| Formula | Symmetry | Case | measured | Theory | Remark | Magnetic moment [μB per atom] |
|---|---|---|---|---|---|---|
| PtNi$_3$ | - | thin (111)-oriented layer, thickness ≈ 8 Å | - | DFT (PBEsol) | - | 0.65 |
| Co$_2$Cu | P$\bar{3}$m1 | - | - | DFT (PBE) | - | 1.09 |
| L10 NiFe | P4/mmm | - | Fe0.5Ni0.5 (alloy, Fm-3m): saturation moment per atom = 1.56 μB (single crystal, 300 K, disordered, volume magnetization) | DFT (PBEsol) | - | 1.58 |
| CsCl-type MgDy(110) slab | - | 5.3-Å-thick slab | - | DFT (PBEsol) | - | 2.35 |
| ordered CrAs$_{0.5}$Sb$_{0.5}$ | Pmn2$_1$ | - | - | DFT (PBEsol) | - | 1.20 |
| GdPd2P2 | I4/mmm | - | - | r2SCAN meta-GGA | - | 1.40 |
| Ni$_2$TiSnO$_6$ | R3 | - | - | DFT (PBEsol) | - | 0.40 |
| CoAgAl2 | P4mm | (110) surface, 4.5 Å film | - | DFT (PBEsol) | - | 0.00 |
| nickel dibromide | R$\bar{3}$m | 2D form, 3L | - | r²SCAN+rVV10 | - | 0.67 |
| europium(II) oxide | Fm$\bar{3}$m | - | saturation moment per atom = 3.45 μB | DFT (PBEsol) | - | 3.44 |
| CaF2-type iron disilicide(111) slab | - | 9.3-Å-thick slab | - | RPBE | doubtful | 0.00 |
| TaTiSi2 | - | (100) film, about 7 Å thick (on the ordered crystal's own axes), with V for the outermost Ti | - | DFT (PBE) | - | 0.09 |
| Fe$_3$Co(100) slab | Pmma | 7.9-Å-thick slab | - | DFT (PBEsol) | - | 2.38 |
| CrGeTe$_2$(001) slab | Pnnm | 4.0-Å-thick slab | - | DFT (PBEsol) | - | 1.00 |
| Fe$_5$Co$_2$(110) slab | C2/m | 7.7-Å-thick slab | - | DFT (PBEsol) | - | 2.40 |
| MnZn$_4$Se$_5$ | R3m | - | - | r2SCAN meta-GGA | - | 0.50 |
| ordered CrI$_{1.5}$Br$_{1.5}$ | - | 2D form | - | RPBE+U | - | 0.75 |
| orthorhombic YTiO$_3$ | - | - | saturation moment per atom = 0.168 μB (orthorhombic GdFeO3-type perovskite, single crystal, 5 K, SQUID magnetometry) | r²SCAN+rVV10 | - | 0.20 |
| VNi3Te8 | C2/m | sheet, 2 layers | - | r²SCAN+rVV10 | - | 0.16 |
| FeCo | - | thin (110)-oriented layer, thickness ≈ 10 Å | - | DFT (PBEsol) | - | 2.22 |
| Co$_2$Ni$_2$Cu | - | thin (001)-oriented layer, film thickness ~12 Å, plane indexed on the ordered lattice, Ir replacing the outermost Co atoms | - | DFT (PBE) | - | 0.52 |
| La$_2$MnCoSn$_2$ | P$\bar{4}$m2 | - | - | DFT (PBE) | - | 0.77 |
| CoAl | C2/m | (010) surface, 3.9 Å film | - | DFT (PBE) | - | 0.55 |
| fcc nickel(111) slab | - | 10.0-Å-thick slab | - | WC | - | 0.64 |
| FeIBr | - | 2D form | - | DFT (PBEsol) | - | 1.33 |
| gadolinium oxyselenide(101) slab | I4/mmm | 10.9-Å-thick slab | - | DFT (PBEsol) | - | 2.80 |
| MnAu$_2$(001) slab | I4/mmm | 4.3-Å-thick slab | - | DFT (PBEsol) | - | 1.48 |
| NiAg3 | - | (111) film, about 9 Å thick, with Pt for the outermost Ag | - | LDA (VWN) | - | 0.17 |
| spinel ZnNi$_2$O$_4$ | - | - | - | DFT (PBEsol) | - | 0.29 |
| NiPt(11$\bar{2}$0) slab | R$\bar{3}$m | 8.0-Å-thick slab | - | DFT-LDA | - | 0.55 |
| MoSn$_2$S$_6$ | C2/m | - | - | rev-vdW-DF2 | - | 0.08 |
| NiCu(11$\bar{2}$0) slab | P$\bar{6}$m2 | 3.7-Å-thick slab | - | DFT (PBEsol) | - | 0.27 |